First-principles data

Q: What does PBEsol give for GeSn4C (space group Cm, No. 8) (at 4.5 GPa)?
A: The volume is 24 Å³/atom.

Q: What does SOGGA give for Ta2CN (space group Amm2, No. 38)?
A: The volume is 12 Å³/atom.

Q: What does SevenNet-l3i5 (machine-learned potential) give for Fe2Cu4SiGeS8 (space group Pm, No. 6)?
A: The volume is 18 Å³/atom.

Q: What does GFN1-xTB (tight binding) give for GaInN2 (space group P-4m2, No. 115) (under biaxial strain of -2% in the (100) plane)?
A: The volume is 14 Å³/atom.

Task: estimate the HSE06 result for Y2TeSe (space group R3m, No. 160).
Answer: volume 26 Å³/atom

Task: estimate the r2SCAN result for Zn4LaCa (space group F-43m, No. 216).
Answer: volume 20 Å³/atom

Task: estimate the PET-OMat-S (machine-learned potential) result for Ca5S4Se (space group C2/m, No. 12).
Answer: volume 24 Å³/atom

Task: estimate the PBEsol result for Re3Ir (space group Pm-3m, No. 221).
Answer: volume 14 Å³/atom

Q: What does HSE06 give for Al3B2As5 (space group R3m, No. 160) (under biaxial strain of -1.2% in the (10-10) plane)?
A: The volume is 19 Å³/atom.

Q: What does PBEsol give for Y2SeSTe (space group Imm2, No. 44)?
A: The volume is 30 Å³/atom.

Q: What does PET-OMAD-S+D3(BJ) (machine-learned potential) give for AlB2N2P (space group I-4m2, No. 119) (under uniaxial strain of +3% in the [110] direction)?
A: The volume is 9 Å³/atom.

Task: estimate the PET-OMAD-S (machine-learned potential) result for Al4PAs3 (space group Amm2) (at 6 GPa).
Answer: volume 21 Å³/atom

Task: estimate the GFN1-xTB (tight binding) result for NbS2 (space group R-3m, No. 166) (at 0.5 GPa).
Answer: volume 16 Å³/atom

Q: What does MACE-MPA-0 (machine-learned potential) give for Pd2Ta (space group Cmcm, No. 63) (under biaxial strain of +1.6% in the (001) plane) (remark: doubtful)?
A: The volume is 17 Å³/atom.
In experiments on unstrained Pd2Ta (Immm), the volume is 15.36 Å³/atom (diffraction).

Task: estimate the HSE06 result for CoCrTa2 (space group Fm-3m, No. 225).
Answer: volume 15 Å³/atom

Task: estimate the r2SCAN result for AgCNS (space group R3m, No. 160) (under uniaxial strain of +0.5% in the [1-100] direction).
Answer: volume 23 Å³/atom
Experimentally, unstrained AgCNS (C2/c) has a volume of 18.00 Å³/atom (293 K, diffraction).